When a 2D sheet of TiVO4 is calculated with PBEsol, the workfunction is 6.3 eV.
When the (001) surface of ε-iron monosilicide (film 8.8 angstroms in thickness) is calculated with PBEsol (remark: doubtful), the workfunction is 4.6 eV.
When the (001) surface of rutile iridium oxide (film 7.9 angstroms in thickness) is calculated with r2SCAN, the workfunction is 5.0 eV.
When the (11-20) surface of MnNiAl (P63/mmc) (6.2 Å film) is calculated with PBE, the workfunction is 4.7 eV.
We ran LDA on the (11-20) surface of TaMoCN (P3m1, trigonal) (film 8.8 angstroms in thickness) and found that its workfunction is 4.3 eV.
When the (010) surface of HfTa2C3 (Immm) (6.7 Å film) is calculated with optB88-vdW, the workfunction is 3.6 eV.
We ran PBE on the (111) surface of face-centered cubic platinum (film 20.6 angstroms in thickness) and found that its workfunction is 5.7 eV. Measurements on it find a work function of 5.77 eV (fcc, (111) face).
We ran PBE on the (11-20) surface of TaNbCN (R3m, rhombohedral) (film 7.8 angstroms in thickness) and found that its workfunction is 3.9 eV.
We ran optB86b-vdW on the (11-20) surface of Cd2SSe (R-3m) (6.0 Å film) and found that its workfunction is 5.2 eV.
When the (110) surface of WMoN (Imma) (4.5 Å film) is calculated with PBEsol, the workfunction is 4.3 eV.
We ran PBEsol on the (0001) surface of FeCo2 (P-3m1, trigonal) (film 18.2 angstroms in thickness) and found that its workfunction is 5.2 eV.
We ran PBE+D3(BJ) on a 2D sheet of antimony phosphide (Aem2, orthorhombic) (number of layers: 3) (remark: doubtful) and found that its workfunction is 3.7 eV.
When the (10-10) surface of VMoN2 (P63/mmc) (4.8 Å film) is calculated with PBE, the workfunction is 4.5 eV.
When the (010) surface of ZrTiC2 (Pmmn) (4.5 Å film) is calculated with PBEsol, the workfunction is 3.4 eV.
We ran PBEsol on the (100) surface of La3Sc (Imm2, orthorhombic) (film 9.0 angstroms in thickness) and found that its workfunction is 2.9 eV.
We ran PBE on the (11-20) surface of FeCoNi (P3m1) (10.0 Å film) and found that its workfunction is 4.8 eV.
We ran LDA on a sheet of NbS2 (P63mc) (3 layers) and found that its workfunction is 5.6 eV.
We ran PBEsol on the (11-20) surface of PtAu (P-6m2, hexagonal) (film 5.6 angstroms in thickness) and found that its workfunction is 5.3 eV.
When the (001) surface of tetragonal WSi2 (I4/mmm) (15.6 Å film) is calculated with PBEsol, the workfunction is 4.5 eV. Measurements on WSi2 (I4/mmm) find a work function of 4.62 eV.
When a slab cut parallel to the (11-20) plane of tantalum nitride (thickness ≈ 7 Å, Nb substituted for the outermost Ta) is calculated with LDA, the workfunction is 4.3 eV.
We ran WC on the (100) surface of indium (I4/mmm, tetragonal) (film 5.0 angstroms in thickness) and found that its workfunction is 4.2 eV. Experiment gives In (I4/mmm) a work function of 4.09 eV (polycrystal, photoelectric effect).
When the (010) surface of HfPtSi2 (Pmn21, orthorhombic) (film 11.5 angstroms in thickness) is calculated with revPBE, the workfunction is 3.5 eV.
When a (100) film of Ti2WSi6 (about 8 Å thick ({001} on the underlying tetragonal axes)) is calculated with r2SCAN, the workfunction is 4.2 eV.
When the (100) surface of TaAsP (C2/m, monoclinic) (film 15.9 angstroms in thickness) is calculated with PBEsol, the workfunction is 4.8 eV.
When the (001) surface of FeSi-type cobalt monosilicide (film 11.1 angstroms in thickness) is calculated with revPBE, the workfunction is 4.4 eV. Experiment gives CoSi (P213) a work function of 4.87 eV (polycrystal).
When Bi incorporated on the Se sublattice (site 1 of 2) in a sheet of Ga3Te2Se (Bi doping level: 16.7%) is calculated with PBEsol (remark: doubtful), the workfunction is 4.9 eV.
We ran PBE on the (001) surface of rock-salt hafnium nitride (film 6.8 angstroms in thickness) and found that its workfunction is 2.3 eV. In the lab, HfN (Fm-3m) shows a work function of 3.7 eV.
When the (11-20) surface of Cd2NF (R-3m, rhombohedral) (film 3.5 angstroms in thickness) is calculated with PBEsol, the workfunction is 4.6 eV.
We ran r2SCAN on the (010) surface of Fe3CoPtNi (Amm2, orthorhombic) (film 7.4 angstroms in thickness) and found that its workfunction is 4.6 eV.
When the (111) surface of PdAl2 (Fm-3m, cubic) (film 6.9 angstroms in thickness) is calculated with AM05, the workfunction is 4.0 eV.
When the (11-20) surface of P2-NaCoO2 (P63/mmc) (7.3 Å film) is calculated with vdW-DF-cx, the workfunction is 2.8 eV.
When the (001) surface of MoSi2-type Au2Al (film 17.5 angstroms in thickness) is calculated with PBE, the workfunction is 4.8 eV.